[PET-OMat-S (machine-learned potential)] ZnGeN2 [R-3m]: K_0 = 193 GPa
[LAK] wurtzite AlSb [P63mc]: K_0 = 52 GPa [measured: AlSb (F-43m): bulk modulus = 58.2 GPa]
[GFN1-xTB (tight binding)] Ga2Al3P3As2 [R3m]: K_0 = 66 GPa
[SevenNet-l3i5 (machine-learned potential)] ordered Sc0.5In0.25Al0.25N [P2/m]: K_0 = 185 GPa
[MACE-MPA-0 (machine-learned potential)] ScNi6AsP3 [P-6m2]: K_0 = 158 GPa
[DFT-PBE] cubic PbZrO3 [Pm-3m]: K_0 = 158 GPa [measured: PbZrO3 (Pbam): bulk modulus = 102 GPa]
[DFT (LDA)] α-Co [P63/mmc]: K_0 = 273 GPa [measured: bulk modulus = 181.5 GPa]
[EAM (force field)] Ni3Pd [P-6m2]: K_0 = 141 GPa
[PET-OMAD-S (machine-learned potential)] wurtzite GaAs [P63mc]: K_0 = 65 GPa [measured: GaAs (F-43m): bulk modulus = 74.7 GPa]
[GFN1-xTB (tight binding)] W3NbS6Se2 [P3m1]: K_0 = 60 GPa
[DFT-PBE] BaPbSO6 [F-43m]: K_0 = 84 GPa
[SevenNet-l3i5 (machine-learned potential)] YSiGeNbO8 [I-4m2]: K_0 = 195 GPa
[MACE-MPA-0+D3(BJ) (machine-learned potential)] alpha-HgI2 [P42/nmc]: K_0 = 9 GPa [measured: bulk modulus = 15.08 GPa (tetragonal, 293 K, adiabatic, Hill average of single-crystal elastic constants, ultrasonic pulse)]
[SevenNet-l3i5 (machine-learned potential)] Ba2NbRuO6 [Fm-3m]: K_0 = 166 GPa
[DFT-PBE] YIn3N4 [Pm-3m]: K_0 = 153 GPa
[MACE-MPA-0 (machine-learned potential)] ordered Hf0.5Ti0.5OS [Cmmm]: K_0 = 107 GPa
[PET-MAD-S 1.6 (machine-learned potential)] AlSc2N3 [I4/mmm]: K_0 = 201 GPa
[DFT-PBE] HfGeO4 [Cmmm]: K_0 = 208 GPa [measured: HfGeO4 (I41/a): bulk modulus = 242 GPa]
[GFN1-xTB (tight binding)] W2MoReSe8 [Pmm2] (remark: doubtful: it relaxed to a cell whose proportions differ from the given one's by over 8%): K_0 = 46 GPa
[PBE+D3(BJ)] MgSiN2 [R3m]: K_0 = 161 GPa [measured: MgSiN2 (Pna21): bulk modulus = 184 GPa (powder)]
[MACE-MPA-0 (machine-learned potential)] WTiO4 [Cmmm] (remark: doubtful: it relaxed to a cell whose proportions differ from the given one's by over 8%): K_0 = 190 GPa
[PET-OMat-S (machine-learned potential)] RuNi3N [C2/m]: K_0 = 209 GPa
[PW91] diamond cubic Si [Fd-3m]: K_0 = 89 GPa [measured: bulk modulus = 99 GPa (experimental reference value)]
[MACE-MPA-0 (machine-learned potential)] LaZn [Pm-3m]: K_0 = 44 GPa
[DFT (LDA)] In2AlP3 [I-4m2]: K_0 = 75 GPa
[DFT-PBEsol] Ag3Bi [Pm-3m]: K_0 = 91 GPa
[MACE-MPA-0 (machine-learned potential)] Th2SbO2I [P4mm]: K_0 = 118 GPa
[DFT-PBEsol] Mo [Im-3m]: K_0 = 282 GPa [measured: bulk modulus = 266 GPa (isothermal, piston-cylinder compression)]
[PET-OMat-S (machine-learned potential)] PdNi3Si4 [Pm]: K_0 = 158 GPa
[SevenNet-0 (machine-learned potential)] TiPdZn2 [P4/mmm] (remark: doubtful: it relaxed to a cell whose proportions differ from the given one's by over 8%): K_0 = 137 GPa
[DFT (LDA)] GaBP2 [P-4m2]: K_0 = 124 GPa
[SevenNet-0 (machine-learned potential)] CdZn2Sc2O6 [R3m]: K_0 = 135 GPa